DFT results

When L12 TiRh3 (+3% strain applied along the [001] axis) is calculated with PET-OMAD-S (machine-learned potential), the mean atomic volume is 13.8 Å^3/atom. In experiments on unstrained TiRh3 (Pm-3m), the volume is 13.96 Å³/atom (diffraction).

We ran MS0 on K3HF2 in P-3m1 and found that its mean atomic volume is 20.1 Å^3/atom.